Simulation summary

* InAl2P3 (space group P3m1): GGA-PBEsol mean electron effective mass 0.34 m_e
* CdSc2O4 (space group Fd-3m): GGA-PBEsol (remark: doubtful) hole mass (harmonic mean over directions) 0.858 m_e
* VOSe (space group Cmmm), -3.6% uniaxial strain along [100], other dimensions held: GGA-PBEsol net magnetic moment 0.33 μB/atom
* cubic BaZrO3 (space group Pm-3m): HSE06@PBE computed smallest direct gap 5.299 eV; vs lab value: smallest direct gap 4.89 eV (cubic perovskite, UV-visible transmittance)
* Ca2TiSnO6 (space group P4/mmm): PBEsol+U computed smallest direct gap 2.841 eV
* ordered Ga0.75Al0.25As (space group Pmm2), -2% isotropic strain within the (100) plane: HSE06@PBE computed band gap 1.50 eV; vs lab value: Ga0.75Al0.25As (alloy, F-43m): band gap 1.81 eV (film, 300 K, direct, reflectivity)
* ordered Ga0.5Al0.5Sb (space group P-4m2), -3% isotropic strain within the (001) plane: RPBE volume 29.8 Å³/atom
* NiAg2Al5 (space group Pmm2), -1.2% isotropic strain within the (001) plane: EAM (force field) (remark: doubtful: it relaxed to a cell whose proportions differ from the given one's by over 8%) energy relative to the unstrained cell 2.288 meV/atom, mean in-plane stress, positive in tension -1.831 GPa
* ordered Cd0.5Hg0.5S (space group P3m1): DFT-LDA (remark: without LO-TO splitting) highest zone-center phonon frequency 310 cm-1
* Ru2GeSi (space group Pmn21): GGA-PBE density of states within about 0.2 eV of the Fermi level 0.754 states/eV per atom
* ordered Ga0.5Al0.5P (space group P3m1), +1% axial strain in the [0001] direction: PBE+D3(BJ) hole mass (harmonic mean over directions) 0.321 m_e, energy relative to the unstrained cell 1.026 meV/atom, uniaxial stress, positive in tension 1.669 GPa
* IrPdSi2 (space group Pmn21): GGA-PBE density of states within about 0.2 eV of the Fermi level 0.189 states/eV per atom
* NbRu2Ag (space group Fm-3m): PET-MAD-S 1.6 (machine-learned potential) formation energy 0.09 eV/atom
* Al2NP (space group Pmn21): PET-OMat-S (machine-learned potential) (remark: without LO-TO splitting) highest zone-center phonon frequency 613 cm-1
* EuSrVO4 (space group I4mm), uniaxial [100] strain of +2%, laterally clamped: GGA-PBEsol net magnetic moment 1.11 μB/atom
* Ca4As2Se (space group P-6m2): MACE-MPA-0 (machine-learned potential) (remark: without LO-TO splitting) highest zone-center phonon frequency 301 cm-1